First-principles data

## orthorhombic zinc orthogermanate (Zn<sub>2</sub>GeO<sub>4</sub>) in Cmmm
r2SCAN-L results
calculated smallest direct gap: 1.384 eV
experiment: Zn2GeO4 (willemite, R-3): band gap = 4.6 eV

## ZnTe in P6422, -2.4% uniaxial strain along [1-100]
EV93 results
calculated smallest direct gap: 1.059 eV
experiment: unstrained ZnTe (sphalerite, F-43m): band gap = 2.25 eV (at Γ)

## trigonal beryllium telluride (BeTe) in P-3m1
PBE0 results
calculated smallest direct gap: 4.052 eV
experiment: BeTe (F-43m): smallest direct gap = 4.2 eV

## rhombohedral B<sub>5</sub>Bi<sub>2</sub>As<sub>2</sub>Sb in R3m, biaxial ε<sub>∥</sub> = +1%, (0001) plane
DFT-r2SCAN results
calculated smallest direct gap: 0.397 eV

## cubic ordered Mg<sub>0.75</sub>Cd<sub>0.25</sub>Te in P-43m
DFT-HSE06 results
calculated smallest direct gap: 2.710 eV
experiment: Mg0.75Cd0.25Te (alloy, F-43m): band gap = 2.8 eV (film)

## orthorhombic SrCaCdAsSb in Cmc2<sub>1</sub>, uniaxial [100] strain of -1%
DFT-HSE06 results
calculated smallest direct gap: 1.154 eV
energy relative to the unstrained cell: 0.728 meV/atom
uniaxial stress, positive in tension: -0.785 GPa

## rhombohedral Ba<sub>2</sub>MgB<sub>2</sub>O<sub>6</sub> in R-3m
HISS results
calculated smallest direct gap: 7.609 eV

## trigonal Y<sub>2</sub>CN<sub>2</sub>O<sub>2</sub> in P-3m1, biaxial ε<sub>∥</sub> = -3%, (0001) plane
DFT-r2SCAN results
calculated smallest direct gap: 4.639 eV

## rhombohedral RbTlI<sub>2</sub> in R3m
TASK results
calculated smallest direct gap: 4.926 eV

## Cu2HgZrSe2Te2 in Fmm2, +2% biaxial strain in the (100) plane, other dimensions held
DFT-HSE06 results
calculated smallest direct gap: 1.138 eV
energy relative to the unstrained cell: 7.494 meV/atom
mean in-plane stress, positive in tension: 2.070 GPa

## InAl3As2Sb2 in R3m, at 1.5 GPa
DFT-HSE06 results
calculated smallest direct gap: 1.192 eV

## monoclinic palladium(II) sulfate (PdSO<sub>4</sub>) in C2/c
DFT-HSE06 results
calculated smallest direct gap: 3.231 eV

## half-Heusler HfPtGe in F-43m
ωB97X results
calculated smallest direct gap: 6.277 eV

## trigonal ScInW<sub>2</sub>O<sub>8</sub> in P-3m1, pressure: 6 GPa
CAM-B3LYP results
calculated smallest direct gap: 6.500 eV

## 3R-MoSe2 in R3m, +1.5% uniaxial strain along [11-20]
B1WC results
calculated smallest direct gap: 2.190 eV
experiment: unstrained MoSe2 (2H, P63/mmc): smallest direct gap = 1.6 eV

## trigonal ordered In<sub>0.5</sub>Al<sub>0.5</sub>Sb in P3m1, biaxial ε<sub>∥</sub> = -2.25%, (0001) plane
evGW0@r2SCAN results
calculated smallest direct gap: 1.256 eV